When a (101)-oriented surface of rubidium hexaiodopalladate (space group No. 87) (slab thickness = 12.7 Å) is calculated with PBEsol, the electron affinity is 5.00 eV.
In experiments on bulk Rh2Sr (Fd-3m), the band gap is 0 eV (a metal, no gap). We ran r²SCAN on a (10-10)-oriented surface of Rh2Sr (space group No. 194) (slab thickness = 9.3 Å) and found that its computed band gap is 0.00 eV.
When CaPtAuAl2 (space group Fmm2) is calculated with HSE06, the bulk modulus is 90 GPa.
When a neutral missing Pd atom (next to 8 Pd and 4 Y) in Pd6YLa (space group No. 123) (32 atoms/cell) is calculated with mTASK, the density of states within about 0.4 eV of the Fermi level is 0.271 states/eV per atom.